Computed values

Formula  Symmetry  Case  experimental value  Functional  Remark  Atomic volume [Å^3/atom]
tetragonal Cd$_2$SSe  P-4m2, No. 115  -  -  GGA-PBE  -  27.9
Cs2PbSnI6  P4/m  at 4 GPa  -  LDA  -  38.3
cubic O$_6$SnSr$_2$Ti  Fm-3m, No. 225  -  -  GGA-PBE  -  13.0
3C-SiC  F-43m  +1% biaxial strain in the (001) plane  unstrained SiC (F-43m): volume = 10.35 Å³/atom (diffraction)  MS2  -  10.5
demicheleite-(Cl) (BiClS)  -  (001) plane strained biaxially by +3%  unstrained BiClS (Pnma): volume = 25.79 Å³/atom (diffraction)  LDA  -  24.1
tetragonal Ba$_2$O$_6$PbTi  P4/mmm, No. 123  under 8 GPa pressure  -  GGA-PBE  -  14.0
Na2SnMoO6  R-3  -  -  GGA-PBEsol  -  11.7
monoclinic C$_6$Ta$_2$VW$_3$  Cm, No. 8  (010) plane strained biaxially by -2%  -  r²SCAN  -  10.3
orthorhombic Al$_4$As$_5$Ga  Imm2, No. 44  +1% strain applied along the [001] axis  -  GGA-PBE  -  23.8
trigonal GeSi$_2$Sn  P3m1, No. 156  -  -  revPBE  -  25.5
Mg2SSe  P-4m2  -2% biaxial strain in the (001) plane  -  MACE-MPA-0+D3(BJ) (machine-learned potential)  -  24.0
tetragonal CdLi$_2$S$_4$Si  I-4, No. 82  -  -  r²SCAN  -  20.9
Sc3RuC4  Immm  -1% biaxial strain in the (001) plane  unstrained Sc3RuC4 (Immm): volume = 11.51 Å³/atom (293 K, diffraction)  PET-MAD-S 1.6 (machine-learned potential)  -  11.3
tetragonal OPb  -  (001) plane strained biaxially by -1%  unstrained OPb (P4/nmm): volume = 19.65 Å³/atom (30 K, diffraction)  PET-OMat-S+D3(BJ) (machine-learned potential)  -  19.9
orthorhombic NbO$_8$Ti$_2$V  Cmm2, No. 35  -  -  MACE-MPA-0 (machine-learned potential)  -  11.2
hexagonal AuCuSn$_2$  P-6m2, No. 187  -2% strain applied along the [1-100] axis  -  GGA-PBEsol  -  20.2
orthorhombic Ge$_3$PdPt$_5$  Amm2, No. 38  under 12 GPa pressure  -  GGA-PBEsol  -  14.4
monoclinic S$_2$Se$_2$SnW  P2/m, No. 10  under 4 GPa pressure  -  optB88-vdW  -  21.3
thortveitite-type As$_2$Mg$_2$O$_7$  C2/m, No. 12  +1.6% strain applied along the [100] axis  unstrained As2Mg2O7 (C2/m): volume = 11.77 Å³/atom (diffraction)  CHGNet 0.3.0 (machine-learned potential)  -  12.4
orthorhombic GePt$_4$Si  Pmmn, No. 59  -  -  MACE-MPA-0 (machine-learned potential)  doubtful: it relaxed to a cell whose proportions differ from the given one's by over 8%  15.4
rhombohedral AsB$_6$N$_5$  R32, No. 155  under 4.5 GPa pressure  -  GFN1-xTB (tight binding)  -  8.8
rhombohedral GeTe  -  (0001) plane strained biaxially by -0.75%  unstrained GeTe (Fm-3m): volume = 26.81 Å³/atom (diffraction)  revPBE  -  29.3
monoclinic AgCu$_4$Ni  Cm, No. 8  -  -  EAM (force field)  doubtful: it relaxed to a cell whose proportions differ from the given one's by over 8%  12.9
orthorhombic Al$_8$NbTa$_2$Ti  Imm2, No. 44  -  -  GGA-PBEsol  -  15.8
ScGa5N6  Cm  -  -  GGA-PBEsol  -  11.8
hexagonal BaS$_3$Zr  P6$_3$/mmc, No. 194  -  -  PET-OMat-S (machine-learned potential)  -  26.0
rhombohedral RuSi$_4$Ti  R-3m, No. 166  -  -  GGA-PBE  -  15.7
hcp Cu  P6$_3$/mmc, No. 194  -  Cu (Fm-3m): volume = 11.60 Å³/atom (diffraction)  EAM (force field)  -  11.8
monoclinic Ge$_3$N$_8$Si$_3$  Pm, No. 6  -  -  PET-OMat-S (machine-learned potential)  -  11.6
orthorhombic BrCrS  Pmmn, No. 59  -0.8% strain applied along the [001] axis  -  LDA  -  20.8
orthorhombic MoSi$_6$W$_2$  C222, No. 21  -  -  MACE-MPA-0 (machine-learned potential)  -  13.4
rock-salt PSc  -  under 8 GPa pressure  PSc (Fm-3m) at ambient pressure: volume = 18.74 Å³/atom (diffraction)  GGA-PBE  -  17.5